DFT results

| formula | space group | case | method | result | measured |
|---|---|---|---|---|---|
| orthorhombic Ni3Nb | Pmmn, no. 59 | - | DFT (PBE) | volume 12 Å³ per atom | volume 12.44 Å³/atom (diffraction) |
| orthorhombic VWO4 | Cmmm, no. 65 | (010) facet, 10.3 Å film | DFT (PBE) | work function 5.0 eV | - |
| rhombohedral SiGe | R-3m, no. 166 | (11-20) facet, 7.9 Å film, hydrogen-capped | rSCAN | ionization potential 4.8 eV | - |
| hcp copper | - | - | DFT (PBEsol) | density of states within about 0.4 eV of the Fermi level 0.303 states/eV per atom | - |
| SnSi7 | P-4m2 | Ga substituting for Si (site 3 of 4), 14.3% Ga | r2SCAN meta-GGA | calculated gap between filled and empty levels 0.000 eV | - |
| zirconium monochloride | - | S_Cl defect in a sheet, 12.5% S | DFT (PBEsol) | height between the outermost atoms 5.824 Å; mean distance from the doped site to its 3 nearest neighbours 2.517 Å; change in area per atom 0.780 % | - |
| LaLuSc2Al4O12 | C2/m | - | DFT (PBE) | mean distance from La to its 6 nearest neighbours 2.375 Å; mean distance from Lu to its 6 nearest neighbours 2.200 Å | - |
| Al4As3Sb | Cm | (010) surface, 8.3 Å film | HSE06@PBE | calculated smallest direct gap 1.977 eV | - |